[HSE06 hybrid DFT] Bi₃InS₆ [P2₁/m]: calculated VBM–CBM gap = 1.81 eV
[HSE06 hybrid DFT] Cu₂Ga₂TeS₃ [C2]: calculated VBM–CBM gap = 1.77 eV
[r2SCAN+rVV10] KSc₄S₆ [Cmcm]: calculated VBM–CBM gap = 0.00 eV
[r2SCAN meta-GGA] Mn₄Fe₃Al [C2/m]: calculated VBM–CBM gap = 0.00 eV
[HSE06 hybrid DFT] Mg₂HgS₃ [Fdd2]: calculated VBM–CBM gap = 2.78 eV
[HSE06 hybrid DFT] BeGeN₂ [Pmc2₁]: calculated VBM–CBM gap = 4.81 eV [experiment: band gap = 4.9 eV (powder, diffuse reflectance)]
[DD-r2SCANH with spin-orbit coupling] MgCdGe₂P₄ [I4̄]: calculated VBM–CBM gap = 2.24 eV
[HSE06 hybrid DFT] BaGa2GeS6 [P1]: calculated VBM–CBM gap = 3.49 eV [experiment: BaGa2GeS6 (alloy, R3): band gap = 3.23 eV]
[HSE06 hybrid DFT] Hg8Cd3VTe12 [P1]: calculated VBM–CBM gap = 0.32 eV
[HSE06 hybrid DFT] RbCu₂TaSe₄ [Ama2]: calculated VBM–CBM gap = 2.60 eV
[HSE06 hybrid DFT] antifluorite dicalcium germanide: calculated VBM–CBM gap = 1.02 eV
[HSE06 hybrid DFT] Mg8CrIr7F48 [R-3]: calculated VBM–CBM gap = 1.38 eV
[r2SCAN0] Sr₈CeZr₇O₂₄ [P1̄]: calculated VBM–CBM gap = 5.78 eV
[HSE06 hybrid DFT] CaSbS₂Br [Pnma]: calculated VBM–CBM gap = 2.39 eV
[HSE06 hybrid DFT] In₆WO₁₂ [R3̄]: calculated VBM–CBM gap = 3.71 eV
[DD-r2SCANH with spin-orbit coupling] CuAlTeSe [Cc]: calculated VBM–CBM gap = 2.25 eV
[HSE06 hybrid DFT] CaFe₂I₈ [P3̄m1]: calculated VBM–CBM gap = 2.21 eV
[HSE06 hybrid DFT] Ti₃GeO₈ [P2/m]: calculated VBM–CBM gap = 3.26 eV
[G0W0 with spin-orbit coupling] SiSeS [P21/c]: calculated VBM–CBM gap = 4.25 eV
[HSE06 hybrid DFT] Cu₉In₁₁Se₂₀ [I4̄]: calculated VBM–CBM gap = 0.35 eV
[r2SCANh] Cu₂HgGeSeS₃ [Cm]: calculated VBM–CBM gap = 0.85 eV
[an optimally tuned hybrid with spin-orbit coupling] orthorhombic bismuth niobate: calculated VBM–CBM gap = 4.49 eV [experiment: optical gap = 3.08 eV (at an unstated temperature, by diffuse reflectance, on a polycrystal)]
[r2SCAN+rVV10] LaBi₃Se₆ [P2₁/m]: calculated VBM–CBM gap = 1.30 eV
[HSE06 hybrid DFT] Ag2ZnSiTe2Se2 [C2]: calculated VBM–CBM gap = 1.25 eV
[HSE06 hybrid DFT] Na2Al2O(BO3)2 [P-31c]: calculated VBM–CBM gap = 6.10 eV
[HSE06 with spin-orbit coupling] Tl5Nb2S4Br9 [Immm]: calculated VBM–CBM gap = 2.55 eV
[HSE06 hybrid DFT] Zn₃BeS₄ [I4̄2m]: calculated VBM–CBM gap = 4.05 eV
[HSE06 hybrid DFT] CaBiVO5 [Pbca]: calculated VBM–CBM gap = 4.62 eV
[r2SCAN meta-GGA] La₁₈Mn₈AgSb₃₆ [C2]: calculated VBM–CBM gap = 0.00 eV
[HSEsol] Y7CdIn8Te16 [R-3m]: calculated VBM–CBM gap = 0.00 eV
[r2SCAN meta-GGA] Sc₂NbCrC₃ [Cmcm]: calculated VBM–CBM gap = 0.00 eV
[HSE06 hybrid DFT] KBi₅Nb₄O₁₈ [Cm]: calculated VBM–CBM gap = 4.06 eV